DFT results

Zn2MgSi2O7 [P-421m]
functional: rigid-ion Morse (force field)
remark: without LO-TO splitting
maximum zone-center phonon frequency (no LO-TO splitting): 1009 1/cm

Cr2Fe5Pd3 [P2/m], [001], [010] shear strain component = +2.25%
functional: PBEsol+DMFT
remark: doubtful: the cells may differ in a second way, such as a distortion that only some of them made, so their differences needn't come from the stated change
largest persistent d-electron local moment in the paramagnet: 2.725 μ_B
maximum equal-time d-shell moment: 3.235 μ_B

Zr2PtNiSi4 [Pm]
functional: r2SCAN
D(E) averaged from about 0.4 eV below to about 0.4 eV above EF: 0.476 states/eV per atom

Nb4GaS8 [F-43m], at 8 GPa
functional: PBEsol
D(E) averaged from about 0.4 eV below to about 0.4 eV above EF: 0.450 states/eV per atom

fct CoPt, biaxial ε∥ = -2.25%, (001) plane
functional: LDA
volume: 12.3 Å^3/atom
experiment: unstrained CoPt (P4/mmm): volume = 13.34 Å³/atom (diffraction)

Mo2IrCo5 [Amm2], +0.75% shear strain between [010] and [100]
functional: r2SCAN
remark: doubtful: the differences between the cells may be largely numerical noise or rounding
d_max from Mo to its first coordination shell: 2.670 Å

Sc3ZnN [Cmcm]
functional: HSE06
volume: 17.2 Å^3/atom

SbFeO3 [R3c]
functional: CHGNet 0.3.0 (machine-learned potential)
remark: not the ground state; without LO-TO splitting
maximum zone-center phonon frequency (no LO-TO splitting): 660 1/cm